DFT results

compound	space group	system	measured	functional	cell volume per atom [A^3/atom]
LiBSnO4	I-4	-	-	DFT-PBEsol	11.1
Na2F	#164	-	-	PW91	20.1
TaIrRh2	P4/mmm	-	-	PET-OMAD-S (machine-learned potential)	14.3
sodium azide	#166	+1% uniaxial strain along [0001]	-	DFT-PBEsol	14.6
fluorite-type cobalt disilicide	-	+0.75% uniaxial strain along [001]	unstrained CoSi2 (Fm-3m): volume = 12.87 Å³/atom (diffraction)	GFN1-xTB (tight binding)	13.7
AuAlGa	F-43m	1 + 1 superlattice	-	DFT (r2SCAN)	18.3
β-cristobalite silica	#122	-3% biaxial strain in the (110) plane	unstrained SiO2 (P3221): volume = 12.54 Å³/atom (diffraction)	non-SCC DFTB (tight binding)	13.3
RuCu2Al	#164	-	-	DFT-PBEsol	12.7
HfZrTiN3	I4mm	-	-	DFT-PBEsol	11.0
α-Ti	P63/mmc	-	volume = 17.66 Å³/atom (diffraction)	SCAN	17.1
hexagonal nickel(II) sulfide	-	-	volume = 13.71 Å³/atom (300 K, diffraction)	DFT-PBEsol	12.8
Al2PSb	P3m1	at 1 GPa	-	PET-MAD-S 1.6 (machine-learned potential)	24.4
cadmium thiogallate (CdGa2S4)	-	at 6 GPa	CdGa2S4 (I-4) at ambient pressure: volume = 22.37 Å³/atom (diffraction)	DFT (LDA)	19.2
copper vanadium selenide	#217	-	-	PET-MAD-S 1.6 (machine-learned potential)	18.3
LaIrSi3	#107	-	volume = 17.99 Å³/atom (diffraction)	AM05	17.7
iridium oxide	#136	at 6 GPa	IrO2 (P42/mnm) at ambient pressure: volume = 10.68 Å³/atom (diffraction)	DFT-PBE	10.7
CdMg2Bi2	#164	-	-	DFT-PBE	29.9
In2AlN2Sb	#119	-	-	PET-MAD-S 1.6 (machine-learned potential)	18.3
ZnTe	F-43m	-	volume = 28.22 Å³/atom (diffraction)	DFT-PBE	29.3
Cu	Fm-3m	-	volume = 11.60 Å³/atom (diffraction)	DFT-PBE	12.0
SrCAs2	R-3m	-	-	rev-vdW-DF2	34.1
rock-salt rubidium iodide	-	-	volume = 49.47 Å³/atom (diffraction)	DFT-PBEsol	48.6
BeAl2Rh3	P-3m1	-	-	DFT-PBEsol	12.3
B2 TiOs	-	-	volume = 14.47 Å³/atom (diffraction)	MACE-MPA-0 (machine-learned potential)	14.8